DFT results

Within HSE, RbLiIrCl6 (P312) is found to have a net moment of 0.11 μB/atom. Fe2CoNi (P4/mmm) (-4.5% biaxial strain in the (110) plane, other dimensions held) was studied in LDA (VWN), where its net moment equals 1.82 μB/atom. Within optB88-vdW, AlFe8 (I4/mmm) is found to have a net moment of 1.71 μB/atom. Within WC, PtFe4Hf (F-43m) (up-up-down-down magnetic structure) is found to have a net moment of 0.00 μB/atom. Within GGA-PBEsol, Fe6TeSSe (Cm) is found to have a net moment of 1.04 μB/atom. Within HSE, CoPb2TeO6 (R-3) (uniaxial [0001] strain of +1.2%) is found to have a net moment of 0.30 μB/atom. Within MS-B86bl, SrMnO3 (R-3c) (remark: not the ground state) is found to have a net moment of 0.60 μB/atom. CuZnS2O8 (C2/m) (+0.75% biaxial strain in the (001) plane) was studied in GGA-PBEsol, where its net moment equals 0.08 μB/atom. Within SCAN, GaCuMn4C2 (P-6m2) is found to have a net moment of 1.29 μB/atom. Heusler TiCo2Al (Fm-3m) was studied in TM, where its net moment equals 0.25 μB/atom. When it is measured, the saturation moment per atom is 0.177 μB (at 4.2 or 5 K). TaMnIr2 (P4/mmm) (spins parallel) was studied in BLYP (remark: doubtful), where its net moment equals 0.58 μB/atom. Mg2CoPN4 (I-42m) was studied in optB86b-vdW, where its net moment equals 0.00 μB/atom. VW3S8 (P-6m2) (at the lattice parameters of W3VSe8) was studied in rev-vdW-DF2, where its net moment equals 0.07 μB/atom. RuKRb2F6 (Fm-3m) was studied in HSE, where its net moment equals 0.10 μB/atom. Within GGA-PBEsol, Fe4Au2Ag (Cmmm) is found to have a net moment of 1.47 μB/atom. Within DFT-LDA, Fe3Mn (R-3m) is found to have a net moment of 1.69 μB/atom. CoAuMnGe (F-43m) (at the lattice parameters of MnRhCoGe) was studied in r²SCAN, where its net moment equals 1.42 μB/atom. ZrFe2PbO6 (R32) was studied in GGA-PBEsol, where its net moment equals 0.59 μB/atom. SnFe3 (P6_3/mmc) (uniaxial strain ∥ [1-100]: +1%, transverse dimensions constant) was studied in GGA-PBEsol, where its net moment equals 1.65 μB/atom. In the lab, unstrained SnFe3 (P63/mmc) shows a saturation moment per atom of 1.7 μB (single crystal, 2 K, SQUID magnetometry). Ni4Pd2FeMn (P4/mmm) was studied in GGA-PBEsol, where its net moment equals 1.23 μB/atom. Fe2Ru2V3 (C2/m) (120° spiral magnetic order) was studied in GGA-PBEsol, where its net moment equals 0.00 μB/atom. AlCoCr6 (P4/mmm) was studied in mBEEF (remark: doubtful), where its net moment equals 0.74 μB/atom. Within PBEsol+SOC, BiIrLaO6 (P-31c) is found to have a net moment of 0.01 μB/atom. Within GGA-PBEsol, CoRu3 (Imm2) is found to have a net moment of 0.13 μB/atom.